DFT results

In experiments on CaSO4 (anhydrous, Cmcm), the formation enthalpy is -1432.7 kJ/mol (298 K). At the DFT (PBE) level, CaSO₄ (calcium sulfate) (I-42m) shows a formation energy of -2.16 eV per atom.

According to r2SCAN+D4, PNH3Cl3 (Pmn21) has a formation energy of -0.61 eV per atom.

According to hybrid DFT (HSE06), RbIF₆ (Fm-3m) has a formation energy of -1.91 eV per atom.

At the r2SCAN+rVV10 level, SrCaNCl (R-3m) shows a formation energy of -1.81 eV per atom.

According to DFT (r2SCAN), Li2B3N3Se (P321) has a formation energy of -1.32 eV per atom.

According to DFT (r2SCAN), Cs₂SrCeCl₆ (R-3m) has a formation energy of -2.44 eV per atom.

According to DFT (r2SCAN), PbNb₂O₆ (lead metaniobate) (Amm2) has a formation energy of -2.57 eV per atom.

According to DFT (r2SCAN), chalcopyrite BeSnAs₂ has a formation energy of -0.25 eV per atom.

According to DFT (r2SCAN), SrB₂C₄ (Amm2) has a formation energy of -0.30 eV per atom.

Experiment gives IrAl (Pm-3m) a formation enthalpy of -185.5 kJ/mol (powder, direct synthesis calorimetry). According to DFT (r2SCAN), B2 IrAl has a formation energy of -1.04 eV per atom.

At the DFT (r2SCAN) level, U₂MnC₃ (Immm) shows a formation energy of -0.26 eV per atom.

Experiment gives CsTiCl3 (P63/mmc) a formation enthalpy of -245.7 kcal/mol, or -2.131 eV/atom. At the DFT (PBE) level, CsTiCl₃ (cesium titanium trichloride) (P-6m2) shows a formation energy of -1.75 eV per atom.

Experiment gives KBr (Fm-3m) a formation enthalpy of -393.8 kJ/mol, or -2.0407 eV/atom (B1, 298.15 K). At the DFT (PBE) level, rock-salt KBr (Fm-3m) shows a formation energy of -1.77 eV per atom.

At the r2SCAN+U level, SrMnCl6 (R3) shows a formation energy of -1.65 eV per atom.

According to DFT (r2SCAN), NiCrS₂ (R3m) has a formation energy of -0.72 eV per atom.

According to DFT (r2SCAN), NaHoO₂ (R3m) has a formation energy of -3.01 eV per atom.

According to DFT (r2SCAN), SrFe₂Ge₂ (C2/m) has a formation energy of -0.26 eV per atom.

At the DFT (r2SCAN) level, NaZr₂Zn₆ (P6/mmm) shows a formation energy of -0.24 eV per atom.

According to hybrid DFT (HSE06), Ba₃AuBiI₂ (P4/mmm) has a formation energy of -1.34 eV per atom.

At the DFT (r2SCAN) level, pyrite-type CdSe2 (Pa-3) shows a formation energy of -0.47 eV per atom.

At the DFT (r2SCAN) level, ThNiP₂ (P2₁/m) shows a formation energy of -1.10 eV per atom.

According to DFT (r2SCAN), Ni₄Zn₃Si (Im-3m) has a formation energy of -0.31 eV per atom.

According to DFT (r2SCAN), La₈PbC (P-31m) has a formation energy of -0.15 eV per atom.

According to DFT (r2SCAN), BaSrZrTiN₄ (P4mm) has a formation energy of -1.54 eV per atom.

At the r2SCAN+rVV10 level, LaBiThSe₂ (Pnma) shows a formation energy of -1.70 eV per atom.

According to DFT (PBE), Li₂NpAs₂ (I4/mmm) has a formation energy of -0.60 eV per atom.

At the DFT (r2SCAN) level, SiOS (R-3) shows a formation energy of -1.82 eV per atom.

According to DFT (r2SCAN), (CNCl)₃(CO₂) (Pmm2) has a formation energy of -0.08 eV per atom.

According to DFT (r2SCAN), MgZnC (F-43m) has a formation energy of 0.29 eV per atom.

At the DFT (r2SCAN) level, NdZn₂Ga₂ (I4/mmm) shows a formation energy of -0.53 eV per atom.

At the r2SCAN+rVV10 level, Rb₂AgRhCl₆ (Fm-3m) shows a formation energy of -1.48 eV per atom.

According to DFT (PBE), NiCuAl₂ (Fm-3m) has a formation energy of -0.44 eV per atom.